First-principles data

When the (110) surface plane of zinc-blende Si0.5Ge0.5 (H-terminated 15.7 Å slab) is calculated with PBE0@PBE, the theoretical smallest direct gap is 2.088 eV.
When ordered Ga0.5Al0.5Sb (R3m) is calculated with PBE0@PBE, the theoretical smallest direct gap is 1.177 eV.
We ran HSE06@PBE on the (110) surface of tetragonal SrC2 (I4/mmm) (5.8 Å film) and found that its theoretical smallest direct gap is 3.810 eV.
Experiment gives Li2GeO3 (Cmc21) an optical gap of 6.0 eV. We ran RPBE on Li2GeO3 (Cmc21) and found that its theoretical smallest direct gap is 4.008 eV.
In experiments on bulk CsBr (Pm-3m), the band gap is 7.18 eV. We ran DFT (PBEsol) on the (001) surface plane of rock-salt CsBr (Fm-3m) (3.6-Å-thick slab) and found that its theoretical smallest direct gap is 4.213 eV.
When the (010) surface plane of YSc2InAlN5 (Imm2) (6.9-Å-thick slab) is calculated with DFT (PBEsol), the theoretical smallest direct gap is 0.848 eV.
When a sheet of ScSbSeTe2 (R3m) (1 layer) is calculated with PBE+D3(BJ), the theoretical smallest direct gap is 0.920 eV.
We ran DFT (PBE) on the (100) surface plane of Cs2S3 (Cmc21) (7.6-Å-thick slab) and found that its theoretical smallest direct gap is 1.812 eV.
In experiments on MgSiO3 (enstatite, Pbca), the band gap is 8.8 eV (300 K, normal-incidence specular reflectance). When akimotoite (MgSiO3) (R-3) is calculated with HSE06@PBE, the theoretical smallest direct gap is 8.468 eV.
We ran SCAN on the (100) surface plane of Al3Sb2P (Cmc21) (12.5-Å-thick slab) and found that its theoretical smallest direct gap is 1.519 eV.
When the (11-20) surface plane of ordered Mg0.5Zn0.5Se (R3m) (6.1-Å-thick slab) is calculated with PBE0@PBE, the theoretical smallest direct gap is 3.970 eV.
As measured, K3Sb (hexagonal, P63/mmc) has a band gap of 1.1 eV (n-type photocathode). When the (0001) surface plane of hexagonal K3Sb (21.4-Å-thick slab) is calculated with r2SCAN+rVV10, the theoretical smallest direct gap is 0.816 eV.
When bulk MgO (Fm-3m) is measured, the band gap is 7.8 eV (direct). When the (110) surface plane of periclase (MgO) (6.0-Å-thick slab) is calculated with MS2, the theoretical smallest direct gap is 2.155 eV.
When a 2D form of AgSbBr4 (P2/m) (1L nanosheet) is calculated with PBE+D3(BJ), the theoretical smallest direct gap is 1.436 eV.
Experimentally, bulk SiO2 (P42/mnm) has an optical gap of 8.75 eV (single crystal, 290 K, optical absorption threshold). When the (0001) surface plane of alpha-quartz SiO2 (P3221) (9.1-Å-thick slab) is calculated with r2SCAN meta-GGA, the theoretical smallest direct gap is 4.365 eV.
When a (11-20)-cut slab of ZnSiCS (thickness ≈ 8 Å, indices referred to the ordered cell, Te substituted for the outermost S) is calculated with vdW-DF, the theoretical smallest direct gap is 0.439 eV.
When the (11-20) surface plane of HfSiC2 (R3m) (9.8-Å-thick slab) is calculated with HSE06@PBE, the theoretical smallest direct gap is 1.739 eV.
When the (010) surface plane of BaAg2SnSe4 (I222) (11.6-Å-thick slab) is calculated with r2SCAN+rVV10, the theoretical smallest direct gap is 1.325 eV.
When a 2D form of BiSb3Se2Te4 (Cm) (1L nanosheet) is calculated with PBEsol+D3(BJ), the theoretical smallest direct gap is 0.988 eV.
When the (11-20) surface of Ge4Si3C (P3m1) (9.5 Å film) is calculated with PBE+rVV10L, the theoretical smallest direct gap is 0.298 eV.
Experiment gives bulk MgCl2 (R-3m) a band gap of 9.2 eV. When a sheet of β-MgCl2 (P-3m1) (1 layer) is calculated with DFT (PBE), the theoretical smallest direct gap is 6.099 eV.
Experiment gives HgTe (zincblende, F-43m) a band gap of 0.0 eV (298 K, zero-gap, direct). We ran WC on cinnabar-type HgTe and found that its theoretical smallest direct gap is 0.796 eV.
Experiment gives bulk Al2O3 (α, R-3c) a band gap of 8.8 eV (300 K). When the (0001) surface plane of alpha-Al2O3 (R-3c) (8.7-Å-thick slab) is calculated with DFT (PBEsol), the theoretical smallest direct gap is 4.749 eV.
We ran vdW-DF-cx on the (11-20) surface plane of ordered In0.4Ga0.2Al0.4As (R3m) (4.1-Å-thick slab) and found that its theoretical smallest direct gap is 1.957 eV.